Calculated properties

Task: estimate the AM05 result for orthorhombic AuPtLa2 (Amm2, No. 38) (+3.6% [010]/[100] shear strain).
Answer: computed band gap 0.00 eV

Task: estimate the r²SCAN+rVV10 result for rhombohedral potassium lutetium sulfide (R-3m, No. 166).
Answer: computed band gap 2.63 eV
Experiment gives it an optical gap of 4.03 eV (at room temperature, by photoluminescence excitation, on Eu-doped single-crystalline platelets).